Task: estimate the DFT (LDA) result for a sheet of HfSe2 [R-3m] (2 layers).
Answer: calculated direct band gap 1.255 eV
When bulk HfSe2 (1T, P-3m1) is measured, the smallest direct gap is 2.02 eV (reflectivity).

Task: estimate the DFT (LDA) result for the (001) surface of SrSeO4 [I41/a] (9.1 Å film).
Answer: calculated direct band gap 3.713 eV

Q: What does DFT-HSE06 give for the (110) face of monoclinic Sn₂GeSi₂ [C2/m] (H-terminated 8.2 Å slab)?
A: The calculated direct band gap is 2.081 eV.

Q: What does DFT (LDA) give for LiO [P-6m2]?
A: The calculated direct band gap is 2.400 eV.
Measurements on LiO (P63/mmc) find an optical gap of 3.0 eV (powder, 295 K, UV/Vis diffuse reflectance).